BaNbF₆ in Fm3̄m was studied in PET-MAD-S 1.6 (machine-learned potential), where its volume equals 24 Å³/atom.
Within vdW-DF3-opt2, Sc₄Ag₂CuAl in R3̄m is found to have a theoretical band gap of 0.0 eV.
Within DFT-PBEsol, CoSb2-type iridium dinitride (uniaxially strained by +1% along [010], zero transverse strain) is found to have a mean electron mass of 1.41 m_e.
BaSr₃SeTe₃ in Amm2 was studied in DFT (LDA), where its hole mass (harmonic mean over directions) equals 0.353 m_e.
Within DFT (r2SCAN), NbCo₂Ag in P4/mmm (P4/mmm ordering, 67% unlike pairs) is found to have a density of states within about 0.4 eV of the Fermi level of 0.434 states/eV per atom and an energy relative to the Fm-3m order of 14.02 meV/atom.
Within hybrid DFT (HSE06), chalcopyrite silver gallium ditelluride (+0.5% uniaxial deformation along [110]) is found to have a volume of 31 Å³/atom. Measurements on unstrained AgGaTe2 (I-42d) find a volume of 29.51 Å³/atom (diffraction).
Within DFT (LDA), RhPtNiGa in F-43m (+2.25% biaxial strain in the (110) plane) is found to have a net moment of 0.2 μB/atom.
Lu₆MoO₁₂ in R3̄ (fixed Sc₆MoO₁₂ cell) was studied in PBEsol0, where its bulk modulus equals 287 GPa.
Within DFT (LDA), Sr₅PbS₆ in P3̄1m is found to have an energy of formation of -2.1 eV/atom.
Within rSCAN, zirconium(IV) oxide (ZrO₂) in P4₂/nmc (remark: doubtful) is found to have a hole mass (harmonic mean over directions) of 1.532 m_e.
Ca₄AgO₅ in I4/m was studied in hybrid DFT (HSE06) (remark: doubtful: it includes the strain energy of another functional's geometry), where its energy of formation equals -2.4 eV/atom.
Within DFT-PBEsol, Ir₇Co in Fm3̄m (remark: without LO-TO splitting) is found to have a top optical phonon of 222 cm-1.
Within sX-LDA, MgCdS₂ in Pmn2₁ is found to have a theoretical band gap of 2.6 eV.
Within DFT (LDA), Ir5CoAl4 in P4/mmm (+1% biaxial strain in the (001) plane) is found to have a volume of 13 Å³/atom.
Cd₅BeS₃Te₃ in Cm (biaxially strained by -1.2% in the (001) plane) was studied in DFT (r2SCAN), where its hole mass (harmonic mean over directions) equals 0.342 m_e, its energy relative to the unstrained cell equals 1.877 meV/atom and its mean in-plane stress, positive in tension equals -0.823 GPa.
Within DFT (r2SCAN), Cs₂TaCl₄I₂ in I4/mmm is found to have a density of states within about 0.2 eV of the Fermi level of 0.977 states/eV per atom.
Within DFT-PBEsol, ZnNbVO6 in Cm (+2% uniaxial strain along [100], other dimensions held) is found to have a theoretical smallest direct gap of 2.332 eV.
Within DFT (r2SCAN), Ta₇Mo in I4/mmm is found to have a lattice constant a of 4.648 Å, a lattice constant c of 13.14 Å, a density of 15.94 g/cm³, a mean distance to the nearest neighbour of 2.830 Å, a shortest distance from Ta to its first shell of neighbours of 2.824 Å and a longest distance from Ta to its first shell of neighbours of 3.360 Å.
Within r2SCAN+rVV10, Ca₂Au₂STeF₂ in P4mm is found to have an energy of formation of -2.0 eV/atom.
BiAlB₂O₆ in C2 ([100]–[010] shear strain: +1.12%) was studied in DFT-PBEsol, where its mean electron mass equals 0.85 m_e.
Y₃FeIn₅ in P6̄2m was studied in DFT-PBEsol (remark: not the ground state), where its lowest optical phonon at the zone centre (negative if imaginary) equals 71.74 cm⁻¹.
CoAuAgSn2 in P3m1 (spins alternating (10-11) planes) was studied in DFT-PBEsol, where its density equals 10.74 g/cm³ and its mean distance to the nearest neighbour equals 2.666 Å.
Within hybrid DFT (HSE06), CuCoSnSe₄ in Imma (biaxially strained by +2% in the (001) plane) is found to have a longest distance from Se to its first shell of neighbours of 2.684 Å and a strain normal to the (001) plane of -1.882 %.
Within DFT (r2SCAN), CaInPb in P63/mmc (at 2 GPa) is found to have a lattice constant a of 5.217 Å, a lattice constant c of 6.969 Å, a density of 7.322 g/cm³, a mean distance to the nearest neighbour of 3.168 Å and a mean distance from the Pb site to its 3 nearest neighbours of 3.012 Å.
Within DFT (LDA), LaScH₂ClI₃ in P3m1 (remark: doubtful: it includes the strain energy of another functional's geometry) is found to have an energy of formation of -1.5 eV/atom.
KCuS in Cmcm was studied in hybrid DFT (HSE06), where its theoretical smallest direct gap equals 1.673 eV.
Fe₆Cu₃PdIr₂ in P4/mmm was studied in PET-OMat-S (machine-learned potential) (remark: without LO-TO splitting), where its top optical phonon equals 263 cm-1.
Within rVV10, C6N6O3 in P21 (remark: doubtful) is found to have a hole mass (harmonic mean over directions) of 5.366 m_e.
Within OFR2, CoNiAs in Pnma is found to have a volume of 12 Å³/atom.
Ba3Cu6SiGe2 in C2/m (+0.75% biaxial strain in the (001) plane) was studied in SevenNet-0 (machine-learned potential), where its volume equals 22 Å³/atom.
Within r2SCAN+rVV10, xenon (Xe) in Im3̄m (4 GPa) is found to have an enthalpy relative to the fcc structure of 27.98 meV/atom.
Tl2MnSnTe4 in I-42m was studied in hybrid DFT (HSE06), where its density equals 6.796 g/cm³, its mean distance to the nearest neighbour equals 2.976 Å, its lattice constant a equals 8.637 Å, its lattice constant c equals 7.159 Å and its mean distance from the Sn site to its 4 nearest neighbours equals 2.768 Å. Experimentally, it has a = 8.45, c = 7.108 Å (175 K, diffraction).